When Mn2N in Pnnm (+2% biaxial (001) strain at constant perpendicular cell length) is calculated with MS2, the DOS within ~0.2 eV of EF is 0.484 states/eV per atom, the electron spin polarization in an energy window around EF is 0.45 % and the highest spin magnetic moment among all atomic sites is 2.524 Bohr magnetons. In the lab, unstrained Mn2N (ξ-Fe2N type, Pbcn) shows an ordered moment of 1.4 μB (for Mn, 230 K, neutron diffraction).

When Sr2Fe4GeP3 in Amm2 (+0.75% shear deformation between [100] and [010]) is calculated with DFT (r2SCAN), the DOS within ~0.2 eV of EF is 0.535 states/eV per atom, the strain energy Es is 0.234 meV per atom and the τ_shear is 0.608 GPa.

When NpRu2Si2 in I4/mmm is calculated with LDA (VWN), the DOS within ~0.2 eV of EF is 2.324 states/eV per atom, the electron spin polarization in an energy window around EF is 75.91 % and the highest spin magnetic moment among all atomic sites is 3.298 Bohr magnetons. Experiment gives it an ordered moment of 1.5 μB (for Np).

When V5Se4 in I4/m (at 8 GPa) is calculated with DFT (r2SCAN), the DOS within ~0.2 eV of EF is 0.627 states/eV per atom.